DFT results

When CsCl-type YZn is calculated with r2SCAN+rVV10, the volume is 22 Å³ per atom. Experiment gives it a volume of 22.56 Å³/atom (diffraction).

When NiIn2 (I4/mmm) is calculated with r²SCAN, the formation energy is -0.2 eV per atom.

We ran r²SCAN on orthorhombic VFeAs₂ (Pmn2₁, #31) and found that its density is 7.15 g/cm³, its cohesive energy is 4.12 eV/atom and its states at Fermi level is 0.246 per eV per atom.

When Nd$_{2}$P$_{2}$SeS (P$\bar{1}$) is calculated with r²SCAN, the density is 5.57 g/cm³ and the energy above competing phases is 13 meV/atom.

When CaTh$_{4}$Co$_{4}$ (Pmmn) is calculated with r2SCAN+rVV10, the formation energy is -0.1 eV per atom.

We ran r²SCAN on Ca$_{3}$(CN$_{2}$)S$_{2}$ (C2/m) and found that its calculated least direct gap is 4.00 eV.

When Mg2Pt2GeSi (P21/m) is calculated with r²SCAN, the formation energy is -0.7 eV per atom.

When BiScGeTe$_{4}$ (R3m) is calculated with r2SCAN+rVV10, the net magnetic moment is 0.0 μB per atom.